Calculated properties

Mo3TaS6Se2 [P3m1, no. 156], -1.5% biaxial strain in the (0001) plane by DFT-PBE → computed band gap 0.0 eV
WS2 [P6_3/mmc, no. 194] by GW (G0W0@PBE) → computed band gap 1.4 eV; vs experiment: band gap = 1.35 eV (2H, bulk)
Al2AsP [P3m1, no. 156] by GW (G0W0@PBE) → computed band gap 2.4 eV
SnSi6Ge7 [C2, no. 5] by HSE06@PBE → computed band gap 1.1 eV
Ba2LaNbO6 [Fm-3m, no. 225], on the lattice of Ba2LuNbO6 by DFT-PBE → computed band gap 3.1 eV
rhombohedral CsGeBr3 [R3m, no. 160], +1.5% shear strain between [0001] and [11-20] by HSE06@PBE → computed band gap 1.0 eV
19H-SiC by DFT (LDA) → computed band gap 2.0 eV; vs experiment: SiC (6H, P63mc): band gap = 2.86 eV (298 K, indirect)
Sn3SSe2 [Immm, no. 71] by DFT-HSE06 (remark: doubtful: the step to a band edge, which was taken from another method's bands, may not hold here) → computed band gap 0.0 eV
TaWSe4 [Pmmn, no. 59] by LAK → computed band gap 0.0 eV
MoP2 [Cmc21], +4.5% shear strain between [100] and [010] by rSCAN → computed band gap 0.0 eV; vs experiment: unstrained MoP2 (orthorhombic Cmc21): band gap = 0 eV (metallic, no gap)
L12 Fe3Pd, no spin by DFT-PBE → computed band gap 0.0 eV
SrMnCO2 [Pmmm, no. 47], +2% uniaxial strain along [100] by HSEsol → computed band gap 0.0 eV
HfNb2N3 [P-3m1, no. 164] by LAK → computed band gap 0.0 eV
CdZnSSe [Pmm2], on the lattice of PbZnSSe by optB86b-vdW → computed band gap 0.3 eV; vs experiment: Cd0.5Zn0.5S0.5Se0.5 (wurtzite, P63mc): band gap = 2.43 eV (film, 300 K, optical transmission)
Zn5S2Se2Te [I-4m2, no. 119] by PBE+D3(BJ) → computed band gap 1.1 eV
InFeO3 [R32, no. 155], +1.5% uniaxial strain along [0001] by DFT-PBE → computed band gap 0.9 eV
hexagonal K3Sb, +1% biaxial strain in the (0001) plane by DFT-PBE → computed band gap 0.4 eV; vs experiment: K3Sb (hexagonal, Na3As type, P63/mmc): band gap = 1.1 eV (n-type)
Sr2Pb2As3Cl3 [Cm, no. 8] by DFT-PBE → computed band gap 0.0 eV
Zr2GeSiO8 [P3, no. 143] by HSE06@PBE → computed band gap 6.3 eV
TiTaGe2Si2 [F222], -0.75% uniaxial strain along [100] by r²SCAN+rVV10 → computed band gap 0.0 eV
In3BN4 [P3m1] by HSE06@PBE → computed band gap 1.2 eV
Si3CGe2 [P3m1], at 4 GPa by DFT-PBEsol → computed band gap 0.0 eV
AlB2N3 [Cmc2_1, no. 36], at 16 GPa by DFT-r2SCAN → computed band gap 4.9 eV
Na2TaNbO6 [R-3] by HSE06@PBE → computed band gap 4.1 eV